[DFT-LDA] Ti9Se2 (Pbam), (010) surface, 23.0 Å film: electron work function = 3.6 eV
[DFT-LDA] MoTaSe4 (C2/m, #12), sheet, 1 ML: electron work function = 5.7 eV
[DFT (PBEsol)] Ga6Te3SeS2, neutral missing gallium atom (next to 1 Ga and 3 Te) in a sheet, supercell size: 36 atoms (remark: doubtful): electron work function = 5.3 eV
[DFT (PBEsol)] Ni2Co(0001) surface (P-3m1, #164), 12.0 Å thin film: electron work function = 5.0 eV
[AM05] Cd2NF(11-20) surface (R-3m, #166), 6.9 Å thin film: electron work function = 4.2 eV
[HSEsol] CsCl-type GaIr(110) surface, 8.7 Å thin film: electron work function = 5.4 eV
[hybrid DFT (HSE06)] ordered Sn1.5Ge1.5H, sheet, F substituted for the outermost H atoms (remark: doubtful: the step to a band edge, which was taken from another method's bands, may not hold here): electron work function = 6.8 eV
[DFT (PBEsol)] ordered TiSi0.5Ge0.5(010) surface (P-6m2, #187), 5.2 Å thin film: electron work function = 3.9 eV
[DFT (PBE)] Fe3Pd (Cmmm), (010) surface, 6.3 Å film: electron work function = 4.8 eV
[DFT (PBEsol)] CoReSi2(001) surface (P21, #4), 4.7 Å thin film: electron work function = 4.6 eV
[DFT-LDA] NbSe2 (P63/mmc), sheet, 2 layers: electron work function = 5.8 eV [experiment: NbSe2 (P63/mmc): work function 5.9 eV]
[DFT (PBE)] NiCoFe2(110) surface (P4/mmm, #123), 8.2 Å thin film: electron work function = 4.7 eV
[PBEsol+D3(BJ)] GaLi2(010) surface (Cmcm, #63), 14.0 Å thin film: electron work function = 3.7 eV
[BLYP] rocksalt CdO(001) surface, 7.1 Å thin film (remark: doubtful): electron work function = 4.8 eV
[DFT (PBE)] ZrGe, (10-10) film, about 10 Å thick: electron work function = 4.3 eV
[DFT-LDA] MoTiSe4 (Pmma, #51), sheet, 2-layer: electron work function = 5.8 eV